Simulation summary

## CSi₂O₆ (C222, orthorhombic)
LDA results
minimum optical phonon frequency ω_min at the Γ point (imaginary modes negative): -160.1 cm^-1

## CaTiO₂Se (Amm2, orthorhombic)
GGA-PBE results
calculated Eg (direct): 2.230 eV

## Y4Mn3Ga16 (P4/mmm)
GGA-PBE results
formation energy from the elements: -0.4 eV per atom

## Al₄P₂AsSb (Cm, monoclinic)
GGA-PBE results
remark: doubtful: it includes the strain energy of another functional's geometry
formation energy from the elements: -0.4 eV per atom

## GeSSe, 2D slab, +3% in-plane biaxial strain
HSE results
remark: doubtful
electron affinity: 5.9 eV

## Al₂PAs (R3m, rhombohedral), under biaxial strain of +3% in the (0001) plane
HSE06@PBE results
calculated band gap: 2.0 eV

## silicon (Si)
MACE-MPA-0 (machine-learned potential) results
atomic volume: 20 Å^3/atom
measured: volume 20.02 Å³/atom (298 K, diffraction)

## Bi2Se (P-3m1), +2.4% biaxial strain in the (10-10) plane
GFN1-xTB (tight binding) results
atomic volume: 30 Å^3/atom

## K₆TaNbS₁₆ (C2, monoclinic)
GGA-PBE results
S-site bond distance averaged over the first neighbor shell: 2.088 Å

## GaAlBP₃ (P3m1, trigonal)
PET-MAD-S 1.6 (machine-learned potential) results
formation energy from the elements: -0.3 eV per atom

## AgAu₂ (Immm, orthorhombic), under biaxial strain of -4.5% in the (001) plane
GGA-PBEsol results
average DOS within approximately ±0.2 eV of the Fermi level: 0.291 states/eV per atom
E_strain: 40.11 meV atom⁻¹
mean in-plane normal stress in the tension-positive convention: -7.756 GPa

## SrBaTi₂O₆ (Pmm2, orthorhombic)
SCAN results
remark: doubtful: it includes the strain energy of another functional's geometry
formation energy from the elements: -3.5 eV per atom

## La₂Ag₄PbGa (R3̄m, rhombohedral)
LDA results
cell parameter a: 4.975 Å
c lattice constant: 24.10 Å
crystallographic density Dx: 9.512 g/cm³
average nearest-neighbor distance ⟨dNN⟩: 2.902 Å
shortest Pb nearest-neighbour distance: 3.124 Å
maximum first-shell bond length around lead: 3.472 Å

## Li₂NiMn₃O₈ (R3̄m, rhombohedral), under biaxial strain of +1% in the (0001) plane
HSE results
remark: not the ground state
calculated band gap: 2.1 eV

## Pb₃SSe₂ (P3̄m1, trigonal)
LDA results
incompressibility: 61 GPa

## KMoS₂ (P1̄, triclinic)
SevenNet-l3i5 (machine-learned potential) results
remark: doubtful; without LO-TO splitting
highest-frequency Γ mode without LO–TO splitting: 415 cm^-1